Calculated properties

Q: What does DFT-LDA give for B1 KI?
A: The atomic volume is 40.0 Å³/atom.
Experiment gives it a volume of 43.78 Å³/atom (diffraction).

Task: estimate the DFT (PBE) result for YZr (P-6m2).
Answer: atomic volume 27.2 Å³/atom

Q: What does PBE+D3 give for CuSe (copper selenide) (P4/nmm) ((001) in-plane biaxial strain of +2.4%)?
A: The atomic volume is 18.6 Å³/atom.
In experiments on unstrained CuSe (P63/mmc), the volume is 19.31 Å³/atom (diffraction).

Task: estimate the DFT (PBEsol) result for Sr4ZrTi3O12 (strontium zirconium titanium oxide) (Pmmm).
Answer: atomic volume 12.4 Å³/atom

Task: estimate the DFT (PBE) result for NiAs-type MoN (P63/mmc) (+1.5% uniaxial strain along [11-20]).
Answer: atomic volume 10.2 Å³/atom
In experiments on unstrained MoN (P63mc), the volume is 10.01 Å³/atom (diffraction).

Task: estimate the PET-OMat-S (machine-learned potential) result for In4PAs3 (P-4m2).
Answer: atomic volume 28.8 Å³/atom

Task: estimate the PBE+D3(BJ) result for WSSe (P3m1) (+0.75% axial strain in the [11-20] direction).
Answer: atomic volume 18.7 Å³/atom

Q: What does MACE-MPA-0 (machine-learned potential) give for HfZrSi4 (hafnium zirconium silicide) (Amm2)?
A: The atomic volume is 16.4 Å³/atom.

Q: What does DFT (PBEsol) give for Hf3SnO8 (hafnium tin oxide) (Amm2)?
A: The atomic volume is 11.0 Å³/atom.

Q: What does DFT-LDA give for SnSb2Te4 (I-4m2) (at p = 4 GPa)?
A: The atomic volume is 29.9 Å³/atom.
Experimentally, SnSb2Te4 (R-3m) at ambient pressure has a volume of 31.94 Å³/atom (diffraction).

Q: What does DFT (PBE) give for HfZrO4 (hafnium zirconium oxide) (P-42_1m)?
A: The atomic volume is 12.8 Å³/atom.

Q: What does DFT (PBEsol) give for monoclinic Ag2CO3 (-2.4% axial strain in the [010] direction)?
A: The atomic volume is 12.3 Å³/atom.
Measurements on unstrained Ag2CO3 (P21/m) find a volume of 12.57 Å³/atom (diffraction).

Q: What does DFT (PBE) give for β-CsPbI3 ((001) in-plane biaxial strain of -1%)?
A: The atomic volume is 50.1 Å³/atom.
Measurements on unstrained CsPbI3 (Pnma) find a volume of 44.39 Å³/atom (293 K, diffraction).

Q: What does PET-OMat-S (machine-learned potential) give for Nb2WMo (P2/m) (-3.6% biaxial strain in the (100) plane)?
A: The atomic volume is 16.6 Å³/atom.

Q: What does DFT (PBEsol) give for Cu3Au-type ScIr3?
A: The atomic volume is 14.8 Å³/atom.

Task: estimate the PBE+D3(BJ) result for LuCuF2Cl2 (P4mm).
Answer: atomic volume 17.4 Å³/atom

Q: What does PET-OMat-S (machine-learned potential) give for MgZnO2 (magnesium zinc oxide) (Pmn2_1) (+2% axial strain in the [010] direction)?
A: The atomic volume is 12.9 Å³/atom.

Task: estimate the PW91 result for Co4GeSi (P-6m2).
Answer: atomic volume 11.2 Å³/atom

Q: What does DFT (PBEsol) give for PtPdGeSi (P2_1/m) ((100) in-plane biaxial strain of -0.5%)?
A: The atomic volume is 15.3 Å³/atom.

Task: estimate the DFT (PBEsol) result for rock-salt PbSe (Fm-3m).
Answer: atomic volume 28.3 Å³/atom
When PbSe (Fm-3m) is measured, the volume is 28.67 Å³/atom (298 K, diffraction).

Q: What does PBE+U give for Li2Ni3TaO8 (R-3m)?
A: The atomic volume is 10.6 Å³/atom.

Q: What does DFT (PBE) give for Cd4SSeTe2 (Pm) (at p = 0.5 GPa)?
A: The atomic volume is 31.6 Å³/atom.

Task: estimate the DFT-LDA result for Na2TaNbO6 (P4/mmm).
Answer: atomic volume 12.0 Å³/atom

Task: estimate the optB86b-vdW result for SiGe (Pm) (+1.6% axial strain in the [010] direction).
Answer: atomic volume 22.1 Å³/atom